According to hybrid DFT (HSE06), MgGa3As3Te in R3m has a calculated band gap E_g of 1.1 eV.
In experiments on AgAlO2 (Pna21), the optical gap is 2.8 eV (give or take 0.1, at an unstated temperature, by diffuse reflectance, on a powder). At the evGW0 level, hexagonal AgAlO2 in P6_3/mmc shows a calculated band gap E_g of 3.2 eV.